Simulation summary

Task: estimate the LDA result for Zr2Rh2AsP in P-4m2.
Answer: cell volume per atom 17.5 Å³/atom

Task: estimate the HSE06 result for Ba2Zn2GePb in #38.
Answer: calculated electronic band gap 0.00 eV

Task: estimate the r²SCAN result for SrGe2Te3 in P-3m1.
Answer: lowest Γ-point phonon frequency excluding acoustic modes (imaginary reported as negative) -64.65 cm-1

Q: What does PBEsol give for ScGaB2N4 in #65 (remark: without LO-TO splitting)?
A: The highest Γ-point phonon frequency is 848 cm-1.

Q: What does r2SCAN+rVV10 give for MnRh2Ga in #225 (uniaxial strain ∥ [001]: +0.75%)?
A: The magnetic moment per atom is 1.08 Bohr magnetons per atom.

Task: estimate the PBEsol result for LiCu3 in #221.
Answer: cell volume per atom 11.4 Å³/atom

Q: What does PBEsol give for Ti2WRh3 in P4/mmm?
A: The product of resistivity and electron mean free path in the ab plane is 6.551 10⁻¹⁶ Ω m², the ρλ product along [001] is 7.362 10⁻¹⁶ Ω m², the Poisson's ratio (Voigt–Reuss–Hill average) is 0.348, the speed of sound (longitudinal, polycrystalline) is 5.587 km/s, the isotropic aggregate VS is 2.699 km/s and the ΘD (elastic) is 371.4 K.

Q: What does PBEsol give for TaNb2Os3Rh6 in C2/m?
A: The DOS within ~0.4 eV of EF is 0.693 states/eV per atom, the GH is 173.4 GPa, the VRH Young's modulus is 438.2 GPa, the highest phonon frequency at q = 0 for the cell used in the calculation is 239.3 cm-1, the mixing energy relative to TaOsRh2 and NbOsRh2 in the P4/mmm structure is -0.066 meV/atom and the Poisson's ratio (Voigt–Reuss–Hill average) is 0.264.

Q: What does r²SCAN give for BaSc2Ag3 in #123?
A: The density is 6.477 g/cm^3, the ⟨dNN⟩ is 3.021 angstrom, the a is 3.576 angstrom, the c-axis length is 11.04 angstrom and the mean distance between the scandium site and the 14 closest atoms is 3.221 angstrom.

Q: What does HSE06 give for Ga3Al4P6As in R3m?
A: The electron effective mass m* is 0.33 mₑ.

Task: estimate the optB88-vdW result for Zr2RuPd in #225.
Answer: formation energy from the elements -0.64 eV per atom

Q: What does PET-OMAD-S (machine-learned potential) give for Sr3CuAg2As3 in R32 (-3% biaxial strain in the (10-10) plane, other dimensions held)?
A: The strain energy is 18.62 meV/atom and the average of the two in-plane principal stresses (tension taken as positive) is -4.478 GPa.

Q: What does HSEsol give for ZnCd2S3 in #36?
A: The calculated electronic band gap is 2.37 eV.

Q: What does MS0 give for In3PAs2 in I-4m2?
A: The cell volume per atom is 27.7 Å³/atom.

Q: What does PBEsol give for SrCu2S2 in #139 (remark: doubtful)?
A: The average electronic part of the relative permittivity is 9.576, the orientation-averaged phonon thermal conductivity at 300 K is 1.546 W m⁻¹ K⁻¹, the κL perpendicular to c at 300 K is 1.694 W m⁻¹ K⁻¹, the κL along the c axis at 300 K is 1.248 W m⁻¹ K⁻¹, the direction-averaged lattice contribution to the thermal conductivity at 300 K with every element isotopically pure is 1.549 W m⁻¹ K⁻¹ and the long-wavelength index of refraction (isotropic average) is 3.095.

Q: What does r2SCAN+D3(BJ) give for black phosphorus (uniaxial strain ∥ [100]: -0.75%)?
A: The lowest Γ-point phonon frequency excluding acoustic modes (imaginary reported as negative) is 135.4 cm-1.

Task: estimate the HSEsol result for TaMo5 in #65.
Answer: calculated electronic band gap 0.00 eV

Q: What does r²SCAN give for VMo3N4 in #164?
A: The density is 8.484 g/cm^3, the ⟨dNN⟩ is 2.131 angstrom, the a is 2.831 angstrom, the c-axis length is 11.13 angstrom and the mean distance between the vanadium site and the 6 closest atoms is 2.099 angstrom.

Q: What does r2SCAN+rVV10 give for SrCaAuSb in #216?
A: The calculated lowest direct band-gap energy E_dir is 0.799 eV.

Q: What does rVV10 give for TaNbS2Se2 in #156?
A: The cell volume per atom is 21.6 Å³/atom.

Task: estimate the HSEsol result for CaCo2Ge2 in I4/mmm.
Answer: cell volume per atom 15.4 Å³/atom

Q: What does HSE06 give for Al3AsSb2 in #119 ((001) in-plane biaxial strain of -2.4%)?
A: The calculated electronic band gap is 1.57 eV.

Task: estimate the HSE06 result for KYIn2Br6 in #146.
Answer: lowest Γ-point phonon frequency excluding acoustic modes (imaginary reported as negative) 34.75 cm-1

Q: What does r2SCAN0 give for CsI3 in R-3m?
A: The calculated electronic band gap is 3.46 eV.
Measurements on CsI3 (Pnma) find a band gap of 1.79 eV (single crystal).

Task: estimate the HSE06 result for FrYSe2 in #166 (uniaxial strain ∥ [11-20]: +0.8%).
Answer: mean ε_trans -0.186 %

Task: estimate the LDA result for TiMoTe4 in #59 (remark: doubtful: it includes the strain energy of another functional's geometry).
Answer: formation energy from the elements -0.39 eV per atom

Q: What does HSE06 give for NiFeS2 in #115?
A: The maximum local spin moment is 3.465 μ_B.

Q: What does r2SCAN+D3(BJ) give for C4O6 in #14 (remark: without LO-TO splitting)?
A: The highest Γ-point phonon frequency is 1920 cm-1.

Q: What does HSE06 give for cadmium oxide in #87 (uniaxial strain ∥ [100]: +3.6%)?
A: The c-axis length is 3.698 angstrom, the density is 5.491 g/cm^3, the ⟨dNN⟩ is 2.130 angstrom, the shortest Cd nearest-neighbour distance is 2.122 angstrom, the largest Cd–ligand distance in the first coordination shell is 2.254 angstrom and the mean ε_trans is -1.556 %.
When unstrained CdO (rock-salt, Fm-3m) is measured, the density is 8.2 g/cm³.

Q: What does HSE06 give for Cs2Cu2TeSe in Pm?
A: The calculated electronic band gap is 2.62 eV.

Task: estimate the PET-OMat-S+D3(BJ) (machine-learned potential) result for InAl5P6 in #21.
Answer: compression modulus 83 GPa

Task: estimate the PBEsol result for Fr2RbH3 in #139 ((100)-plane biaxial strain: -3%, cell clamped out of plane).
Answer: low-frequency dielectric constant 10.8